DFT results

Compound  Space group  System  measured  Functional  Remark  Result
GaAlSb2  R3m  -  -  vdW-DF  -  lowest optical phonon at the zone centre (negative if imaginary) 49.13 cm⁻¹
WMoSSe3  P3m1  -0.8% uniaxial strain along [11-20]  -  MACE-MPA-0+D3(BJ) (machine-learned potential)  -  energy relative to the unstrained cell 0.815 meV/atom; uniaxial stress, positive in tension -1.673 GPa
Ba$_2$HfZrO$_6$  P4/mmm  -  -  PBEsol  -  theoretical smallest direct gap 3.454 eV
Ga$_2$AlSb$_3$  I$\bar{4}$m2  (001) biaxial strain, ε$_∥$ = -3%, ε$_⊥$ = 0  -  PBEsol  without LO-TO splitting  top optical phonon 353 cm-1
HfVCSi  R3m  at 5 gigapascals  -  PBEsol  -  change in volume -2.631 %
HfZrO$_4$  Pc  at 4 gigapascals  -  r2SCAN  -  longest distance from O to its first shell of neighbours 2.234 Å; change in volume -2.299 %
GaAlP$_2$  P3m1  in the unit cell of GaAlAs$_2$  -  LDA  without LO-TO splitting  top optical phonon 386 cm-1
InGa$_3$Se$_4$  P3m1  -  -  PET-MAD-S 1.6+D3(BJ) (machine-learned potential)  -  bulk modulus 31 GPa
ZrN  P6$_3$/mmc  -  -  PBE  doubtful  mean Fermi velocity 4.561 10⁵ m/s
TiV$_3$O$_8$  Pmm2  -  -  r2SCAN  doubtful: the cells may differ in a second way, such as a distortion that only some of them made, so their differences needn't come from the stated change  density of states within about 0.4 eV of the Fermi level 0.358 states/eV per atom; spin polarisation near the Fermi level 99.76 %
Ta$_2$O$_5$  Cmmm  uniaxial strain ∥ [100]: -3%  unstrained Ta2O5 (phase not stated): band gap = 4.2 eV (300 K)  PBE  -  theoretical band gap 2.26 eV
Ba$_2$InTaO$_6$  P4/mmm  -1.5% equibiaxial strain in (110)  -  PBEsol  doubtful  mean electron mass 0.44 m_e
VMoO$_5$  P4/n  -  -  PBE+U  -  energy of formation -2.20 eV/atom
VSeTe  -  sheet  -  LDA  -  work function 5.48 eV
GaAl2As2P  Cm  +2.4% uniaxial strain along [100]  -  PET-OMAD-S (machine-learned potential)  -  volume 22.3 Å³/atom
FeCrO$_4$  -  2D form, uniaxially strained in-plane by -1.5%, normal to a shortest lattice vector  -  PBEsol  -  net moment 0.66 μB/atom
TaSnS$_4$  -  2D form, in the unit cell of TaSnSe$_4$  -  PBE  -  theoretical band gap 0.00 eV
MnP-type NiSi  Pnma  -  volume = 12.09 Å³/atom (diffraction)  PET-MAD-S 1.6 (machine-learned potential)  -  volume 11.9 Å³/atom
CsAgF$_3$  I4/mcm  -  a = 6.489, c = 8.52 Å (powder, X-ray diffraction)  r2SCAN  -  lattice constant a 6.334 Å; lattice constant c 8.721 Å; density 5.652 g/cm³; mean distance to the nearest neighbour 2.322 Å; shortest distance from Cs to its first shell of neighbours 3.129 Å; longest distance from Cs to its first shell of neighbours 3.167 Å
pyrite-type SiAs$_2$  -  -  a = 6.023 Å (diffraction); SiAs2 (Pbam): density = 4.3 g/cm³  PBEsol  -  density 5.388 g/cm³; mean distance to the nearest neighbour 2.456 Å; lattice constant a 6.031 Å; mean distance from the As site to its 4 nearest neighbours 2.495 Å
Zn$_2$Cd$_2$Se$_3$Te  Pmm2  -  -  PBEsol  -  mean electron mass 0.05 m_e
FeCo3S8  R-3  -  -  PW91  -  density of states within about 0.4 eV of the Fermi level 0.433 states/eV per atom; spin polarisation near the Fermi level 60.31 %; largest spin moment on one atom 0.840 μB
BeZn$_2$S$_2$Te  Imm2  -  -  PBEsol  -  mean electron mass 0.19 m_e
CdZnP$_2$S$_6$  C2  +1% equibiaxial strain in (001)  -  HSE06@PBE  -  theoretical band gap 2.92 eV